Simulation summary

- Zn₂Ga₃Al₃ (space group C2/m, No. 12): PBEsol mean atomic volume 16.1 Å³ per atom
- IrNiCu₂Ag₃ (space group Cm, No. 8): MACE-MPA-0 (machine-learned potential) mean atomic volume 14.7 Å³ per atom
- YNiZn3 (space group P21/m): PET-OMat-S (machine-learned potential) mean atomic volume 17.2 Å³ per atom
- SrNi₂Ge (space group R-3m, No. 166): r2SCAN mean atomic volume 19.0 Å³ per atom
- A15 Ti₃Ir (space group Pm-3n, No. 223): r2SCAN mean atomic volume 15.6 Å³ per atom; vs lab value: volume 15.64 Å³/atom (diffraction)
- InAl₃As₂P₂ (space group Pmm2, No. 25): r2SCAN mean atomic volume 22.8 Å³ per atom
- KZrO₃ (space group C2/m, No. 12): HSE06 mean atomic volume 14.5 Å³ per atom
- V5Mo (space group Cmmm): r2SCAN mean atomic volume 13.6 Å³ per atom
- Zr2Co2Al (space group C2/m): PET-OMat-S (machine-learned potential) mean atomic volume 16.1 Å³ per atom
- Rb3Cd2Cl7 (space group I4/mmm): HSE06 mean atomic volume 30.7 Å³ per atom
- BiIn₂GaS₆ (space group P2₁/m, No. 11): PBEsol mean atomic volume 23.1 Å³ per atom
- MgCdSSe (space group Pmc2₁, No. 26): r2SCAN mean atomic volume 25.7 Å³ per atom
- Al₂BAs₃ (space group Imm2, No. 44): HSE06 mean atomic volume 19.5 Å³ per atom
- La2Au2CuPt3 (space group Cm): PBEsol mean atomic volume 19.9 Å³ per atom
- V₆IrRh₃ (space group Amm2, No. 38): r2SCAN mean atomic volume 13.6 Å³ per atom
- YFe₄As₂ (space group P4₂/mnm, No. 136): r2SCAN (remark: doubtful) mean atomic volume 15.2 Å³ per atom
- Zn₂Lu₂AlGaSe₂Te₆ (space group P1, No. 1): SevenNet-l3i5 (machine-learned potential) mean atomic volume 33.1 Å³ per atom
- In₃Al₂P₅ (space group I-4m2, No. 119): HSE06 mean atomic volume 23.4 Å³ per atom
- Hf3AuN (space group Pm-3m): r2SCAN mean atomic volume 16.9 Å³ per atom
- TaIr₄Al₅ (space group P4/mmm, No. 123): PET-OMat-S (machine-learned potential) mean atomic volume 14.3 Å³ per atom
- Ta₂Nb₃Te₄ (space group Cm, No. 8): HSE06 mean atomic volume 21.4 Å³ per atom
- MnFe₂Ge (space group F-43m, No. 216): PBEsol mean atomic volume 11.1 Å³ per atom
- CaMg₂SbAs (space group P3m1, No. 156): r2SCANh mean atomic volume 25.8 Å³ per atom
- ScRuSi (space group P-62m, No. 189): PBEsol mean atomic volume 15.1 Å³ per atom
- TiNiPdSiGe (space group Imm2, No. 44): PBEsol mean atomic volume 14.3 Å³ per atom
- Zr₆ZnSb₂ (space group P-62m, No. 189): MACE-MPA-0 (machine-learned potential) mean atomic volume 21.8 Å³ per atom
- Cu₂HgGeS₂Se₂ (space group Fmm2, No. 42): PBEsol mean atomic volume 21.1 Å³ per atom
- Cd₂SSe (space group R3m, No. 160): Stillinger-Weber (force field) mean atomic volume 26.2 Å³ per atom
- FeNi₄Pt₄ (space group I4/mmm, No. 139): PET-OMat-S (machine-learned potential) mean atomic volume 13.2 Å³ per atom
- USb (space group Fm-3m, No. 225): r2SCAN mean atomic volume 32.3 Å³ per atom; vs lab value: volume 29.45 Å³/atom (diffraction)
- TaNb₂Mo₃ (space group Cmmm, No. 65): r2SCAN+rVV10 mean atomic volume 16.5 Å³ per atom
- Sr₃Pd₂As₃ (space group Cmcm, No. 63): r2SCAN mean atomic volume 24.7 Å³ per atom